Simulation summary

Formula, Space group, Method, Remark, Volume [A^3/atom], experiment
Mo2VGeSi5, "Cm, No. 8", SevenNet-0 (machine-learned potential), -, 13.7, -
Cd2MgTe3, "I-4m2, No. 119", PBE+D3, -, 34.0, -
La2ZnHg, Fm-3m, DFT (PBE), -, 28.5, -
CaSb2, P21/m, WC, doubtful, 27.8, -
ordered Hg0.75Zn0.25Se0.5S0.5, "Pm, No. 6", Stillinger-Weber (force field), -, 25.2, -
ordered Si1.5Ge0.5C, "Pm, No. 6", PET-OMat-S (machine-learned potential), -, 13.8, -
chalcopyrite InCuTe2, -, SevenNet-l3i5 (machine-learned potential), -, 31.2, volume = 29.33 Å³/atom (diffraction)
Hf2Zr2C3N, "I4/mmm, No. 139", PET-OMAD-S (machine-learned potential), -, 12.2, -